With SevenNet-0 (machine-learned potential), we obtain for Ir substituting for Co in ZrCo2 (space group Fd-3m) (1 in 16) a substitution energy of -0.74 eV.

Calculations on a neutral Ti self-interstitial (Ti_i) in BaSrTiSnO6 (space group Pmm2) (30-atom cell) with DFT-HSE06 yield a calculated widest gap near the Fermi level of 3.589 eV and a calculated gap between filled and empty levels of 0.755 eV.

With PET-MAD-S 1.6 (machine-learned potential), we obtain for TiS2 (space group Pca2_1) a formation energy of -1.32 eV/atom. In experiments on TiS2 (P-3m1), the formation enthalpy is -407 kJ/mol (powder, thermochemical tables of Kubaschewski et al.).

Calculations on CuGaTe2 (11-20) (space group R-3m) (8.1 Å film) with rSCAN (remark: doubtful: it includes the strain energy of another functional's geometry) yield a surface energy of 0.35 J/m2.

With DFT-PBE, we obtain for RhRu2 (space group P-3m1) a lattice constant a of 2.697 Å, a lattice constant c of 6.617 Å, a density of 12.16 g/cm³, a mean distance to the nearest neighbour of 2.656 Å and a shortest distance between two atoms of 2.635 Å.

Calculations on CdZn4S5 (space group I-4m2) with DFT-PBE yield a calculated band gap of 1.68 eV. When CdZn4S5 (alloy, F-43m) is measured, the band gap is 3.25 eV (film, 190 nm, optical absorption).

With DFT-r2SCAN, we obtain for a (001)-cut slab of ZnSnO3 (about 12 Å thick) a calculated smallest direct gap of 2.227 eV.

With vdW-DF-C09, we obtain for the (110) surface of L10 NiPt (space group P4/mmm) (9.5 Å film) (remark: doubtful: it includes the strain energy of another functional's geometry) a surface energy of 2.86 J/m2.

Calculations on an As-on-S substitution (As_S) (site 4 of 4) in IrS2 (space group Pnma) (1 in 32) with DFT-PBEsol yield a lattice constant a of 19.67 Å, a lattice constant b of 3.586 Å, a lattice constant c of 5.609 Å, a mean distance from the doped site to its 3 nearest neighbours of 2.441 Å and a change in volume per atom of 0.142 %.

With SevenNet-l3i5 (machine-learned potential), we obtain for β-Ga2O3 (100) (6.0 Å film) a surface energy of 0.40 J/m2.

Calculations on Ti2CrN3 (space group Immm) with optB86b-vdW (remark: doubtful: it includes the strain energy of another functional's geometry) yield a formation energy of -1.50 eV/atom.

Calculations on the (11-20) surface of LaYO3 (space group P-3m1) (7.5 Å film) with r2SCAN+D3(BJ)-ATM yield a calculated band gap of 3.18 eV.

With HSE06@PBE, we obtain for MoSeTe (space group R3m) a calculated band gap of 0.93 eV.

With SCAN, we obtain for chalcopyrite AgGaS2 (110) (space group I-42d) (6.1 Å film) a calculated band gap of 2.33 eV. In experiments on bulk AgGaS2 (I-42d), the band gap is 2.56 eV.

With DFT-PBEsol, we obtain for Pb3ZrHf2O9 (space group Amm2) a volume of 14.3 Å³/atom.

With DFT-r2SCAN, we obtain for CeAl3 (space group Pm-3m) a volume of 20.2 Å³/atom.